We ran r²SCAN on Y2Cu7In3 (space group P2/m) and found that its electric field gradient Vzz at Y is 3.81 ×10²¹ V/m² and its EFG asymmetry parameter η at the Y site is 0.38.
When CsCePdTe3 (space group Cmcm) is calculated with r2SCAN+rVV10, the N(EF) with SOC is 0.60 per eV per atom.
Experiment gives Zr3Ir (I-42m) a Debye temperature of 190 K (polycrystal, calorimetric, T^3 term of the low-temperature heat capacity). We ran r²SCAN on Zr3Ir (space group I-42m) (remark: metallic, and in good metals electrons carry most of the heat) and found that its bulk/shear modulus ratio is 4.59, its longitudinal sound velocity is 4.19 km/s, its transverse sound velocity is 1.72 km/s, its mean sound speed is 1.95 km/s, its Debye temperature TD is 211 K and its lower limit of lattice thermal conductivity is 0.56 W/(m K).
When C4H14Cl4N2Pd (space group P21/c) is calculated with r2SCAN+rVV10 shifted to the HSE06 gap, the direct-transition absorption onset at α = 1 × 10⁴ cm⁻¹ is 2.93 eV, the computed absorption onset energy minus bandgap is 0.03 eV, the direct-transition absorption onset at α = 10 × 10⁴ cm⁻¹ is 2.93 eV, the absorption coefficient at 589 nm from direct transitions is 0.00 per μm and the limiting efficiency of a 0.5-micrometre-thick solar cell based on the direct absorption spectrum is 5.4 %.